Calculated properties

PbCu2O2 in C2/c by r²SCAN -> volume 15.0 Å³/atom; vs lab value: volume 15.08 Å³/atom (diffraction)
LaMg2 in P6_3/mmc by r²SCAN -> magnetic moment 0.00 μB/atom
Pa2NiPTe in P6_3/mmc by r²SCAN -> volume 21.3 Å³/atom
LiNbO3 in I4mm by r²SCAN -> formation energy -2.73 eV per atom; vs lab value: LiNbO3 (R3c): formation enthalpy -1338 kJ/mol
L21 YPd2In by r²SCAN -> mass density 8.99 g/cc, energy relative to the most stable decomposition products 10 meV/atom, energy of cohesion 4.55 eV per atom, DOS at EF 0.48 per eV per atom
Ca16Pd3SnO24 in P-1 by r²SCAN -> formation energy -2.61 eV per atom
NaIn5Se4S4 in F-43m by r²SCAN+rVV10 -> volume 25.2 Å³/atom
MgBeZnAs2 in P3m1 by r²SCAN -> theoretical direct band gap 1.81 eV